- LiCoSi2O6 [Cc]: PBE+U total magnetic moment per atom 0.40 Bohr magnetons per atom
- βII-lithium orthovanadate, external pressure of 12 GPa: GGA-PBEsol (remark: doubtful) m_e* 3.18 mₑ
- MgP2SnS6, nanosheet, strained +0.8% along both in-plane axes: GGA-PBEsol conduction band minimum below the vacuum level 3.93 eV
- CuSnAlAs2 [Pmmm, orthorhombic]: r²SCAN (remark: doubtful) total density of states (TDOS) at E_F 0.391 states/eV per atom
- Sn2CSi [Pmm2, orthorhombic]: GGA-PBE crystallographic density D_x 5.371 g cm⁻³, average nearest-neighbour interatomic distance 2.190 Å, a 3.148 Å, b-axis length 4.264 Å, cell length c 6.392 Å, average of the 4 shortest interatomic distances from the C site 2.117 Å
- ordered Ta0.6Nb0.4C [C2/m, monoclinic], +1% uniaxial strain parallel to [010]: PET-OMAD-S (machine-learned potential) strain-induced change in total energy 1.007 meV per atom, uniaxial stress σ (positive in tension) 3.070 GPa
- Gd2Re3Al2B4 [C2/c, monoclinic]: PBE+U largest local spin magnetic moment μ_spin 6.920 Bohr magnetons
- HfW2S3Se3, sheet, +1.5% biaxial strain in its plane: LDA (remark: doubtful) conduction band minimum below the vacuum level 5.62 eV
- KAlZr2O6 [Amm2, orthorhombic]: r²SCAN formation enthalpy -3.09 eV atom⁻¹
- ScPb2SbO6 [P4/mmm, tetragonal], +3.6% biaxial strain parallel to (100), zero out-of-plane strain: GGA-PBE m_e* 0.37 mₑ
- rhombohedral indium oxide, (0001) plane strained biaxially by +2.4%: GGA-PBEsol mean atomic volume 13.3 Å³ per atom; vs measured: unstrained In2O3 (R-3c): volume = 12.61 Å³/atom (diffraction)
- ruthenium diselenide (RuSe2) [Pa-3, cubic]: PBE+D3(BJ) formation enthalpy -0.48 eV atom⁻¹; vs measured: formation enthalpy = -170.55 kJ/mol
- Sc5InN6 [Cmmm, orthorhombic]: GGA-PBE a 4.551 Å, b-axis length 13.67 Å, cell length c 4.551 Å, crystallographic density D_x 4.968 g cm⁻³, average nearest-neighbour interatomic distance 2.244 Å, minimum distance from In to its nearest neighbors 2.275 Å
- SnPbBr4 [P2/m, monoclinic]: rVV10 orientationally averaged effective hole mass (harmonic average) 0.866 mₑ
- cubic calcium titanate [Pm-3m, cubic]: GW (G0W0 from PBE) calculated bandgap energy 3.30 eV; vs measured: CaTiO3 (Pnma): band gap = 3.6 eV (approximate)
- Ti2CoCu [P4/mmm, tetragonal]: r²SCAN mean atomic volume 13.6 Å³ per atom
- ordered Sc0.5In0.25Al0.25N [Cmmm, orthorhombic], +2% axial strain along [100] at fixed cross-section: GGA-PBE m_e* 0.20 mₑ
- GaB5N4As2 [P3m1, trigonal], external pressure of 4 GPa: GFN1-xTB (tight binding) average DOS within approximately ±0.4 eV of the Fermi level 0.098 states/eV per atom
- HfTiSi4 [Amm2], +1.5% uniaxial strain along [100]: PET-OMat-S (machine-learned potential) strain-induced change in total energy 2.202 meV per atom, uniaxial stress σ (positive in tension) 2.996 GPa
- LiMgPO4 [Pnma]: GGA-PBEsol mean atomic volume 10.0 Å³ per atom; vs measured: volume = 10.05 Å³/atom (diffraction)
- perovskite-type rubidium niobate [Amm2, orthorhombic]: GGA-PBEsol mean atomic volume 13.4 Å³ per atom; vs measured: volume = 13.63 Å³/atom (300 K, diffraction)
- ZrTi6N7 [C2/m, monoclinic], (001) plane strained biaxially by +1.5%: GGA-PBEsol average DOS within approximately ±0.4 eV of the Fermi level 0.417 states/eV per atom, strain-induced change in total energy 7.945 meV per atom, direction-averaged in-plane stress σ_ip (positive for tension) 8.735 GPa
- Na2OsSe4 [P-62m, hexagonal]: GGA-PBEsol average DOS within approximately ±0.4 eV of the Fermi level 0.725 states/eV per atom
- Ta4AlC3 MAX phase: r²SCAN formation enthalpy -0.68 eV atom⁻¹